{"compound": "BaTiO3", "space_group": "Amm2", "system": "+4.5% shear strain between [010] and [100]", "method": "rigid-ion Morse (force field)", "remark": "doubtful", "energy relative to the unstrained cell [meV/atom]": 10.59, "shear stress [GPa]": 5.883}
{"compound": "high-pressure cubic palladium(II) fluoride", "method": "HSE06", "volume [Å³ per atom]": 12.4, "measured": "PdF2 (P42/mnm): volume 13.64 Å³/atom (diffraction)"}
{"compound": "C4H5N3O2", "space_group": "P1", "method": "r2SCAN+D3(BJ)", "remark": "doubtful", "mean electron effective mass [electron masses]": 2.65}
{"compound": "tetragonal RuTa", "method": "TM", "density of states within about 0.2 eV of the Fermi level [states/eV per atom]": 0.982, "mean Fermi velocity [10⁵ m/s]": 4.847}